Task: estimate the DFT (PBE) result for CoFeVGe [F4̄3m] (-1.5% uniaxial deformation along [111]).
Answer: calculated band gap 0.0 eV

Task: estimate the PBE0@PBE result for Ge₃Si₁₃ [Pm] (biaxially strained by +1.5% in the (001) plane, cell otherwise fixed).
Answer: calculated band gap 1.7 eV

Task: estimate the DFT (PBE) result for CuPt-ordered Ga₂PAs [R3m] ((112̄0) biaxial strain, ε = +1.5%).
Answer: calculated band gap 0.4 eV
When unstrained GaP0.5As0.5 (alloy, F-43m) is measured, the band gap is 2.05 eV.

Task: estimate the GLLB-SC result for AlBN₂ [P3m1] ((0001) biaxial strain, ε = -1.5%).
Answer: calculated band gap 6.2 eV

Task: estimate the HSE06@PBE result for AlGaZnS₄ [I4̄].
Answer: calculated band gap 4.1 eV

Q: What does mBJ give for LaY5Al2O12 [Cm] (+3.38% shear strain between [001] and [010])?
A: The calculated band gap is 5.5 eV.

Q: What does PW91 give for Ga₂AlYN₄ [Pm]?
A: The calculated band gap is 1.7 eV.

Q: What does HSE06@PBE give for LiI [P63mc] (+2.4% biaxial strain in the (0001) plane)?
A: The calculated band gap is 5.1 eV.
Experimentally, LiI (P63mc) has an optical gap of 6.12 eV (film, exciton spectrum).